Calculated properties

compound	space group	functional	result	expt.
C2NS3Zr6	C2/m	r²SCAN	average partial charge on zirconium by Bader partitioning 1.78 e; average partial charge on carbon by Bader partitioning -2.24 e; average partial charge on nitrogen by Bader partitioning -1.97 e; average partial charge on sulfur by Bader partitioning -1.41 e	-
Au3La2Sn4Zn	P-4m2	r²SCAN	Drude plasma energy ħΩ_p 3.74 eV; Fermi velocity vF (rms) 6.93 ×10⁵ m/s; interconnect figure of merit ρλ 27.2 ×10⁻¹⁶ Ω m²; minimum plasma energy ħω_p 1.87 eV; Drude plasma energy (maximum over directions) 4.39 eV; ρλ product along the best axis 20.5 ×10⁻¹⁶ Ω m²	-
Ba2P3	P2_1/c	r2SCAN+rVV10	hole effective mass mh* at 4° to the [10−1] axis 1.2 m0; effective mass of holes at 28° to the bc-plane normal 1.5 m0; hole effective mass along [010] 2.2 m0	-
GeMg2Se4	I-42m	r2SCAN+rVV10	C11 48.3 GPa; C12 19.5 GPa; C13 29.2 GPa; C33 36.0 GPa; C44 21.7 GPa; C66 12.8 GPa	-
Sr4AgAu2	Cm	r²SCAN	average Bader volume per Sr atom 25.7 Å3; average Bader volume per Ag atom 46.1 Å3; average Bader volume per Au atom 45.3 Å3	-
GeLi2Se4Zn	Pc	r²SCAN	C46 -0.5 GPa	-
AgCu2PS4	I-42m	r²SCAN	DOS-weighted average of E − E_VBM over occupied S 3p states -4.18 eV	-
Au2Ba8RhZn	P2/m	r²SCAN	density of states at the Fermi level with spin-orbit coupling 0.67 per eV per atom	-
Ce2TiWN6	P21/c	r²SCAN	electron occupation of the 5d subshell per tungsten atom 3.3; DOS-weighted average of E − E_VBM over occupied W 5d states -4.48 eV; electron occupation of the 2p subshell per nitrogen atom 3.9; DOS-weighted average of E − E_VBM over occupied N 2p states -2.88 eV	-
Hg11K3	Immm	r²SCAN	volume 29 Å3/atom	volume 27.21 Å³/atom (diffraction)
HfZr2Ni3PdAs4	Pm	r²SCAN	average Bader volume per Hf atom 13.6 Å3; average Bader volume per Zr atom 13.7 Å3; average Bader volume per Ni atom 13.3 Å3; average Bader volume per Pd atom 18.1 Å3; average Bader volume per As atom 20.9 Å3	-
HfTi4Ru5	P4/mmm	r²SCAN	imaginary dielectric function ε2 (interband only) at 3 eV 27; imaginary dielectric function ε2 (interband only) at 5 eV 15	-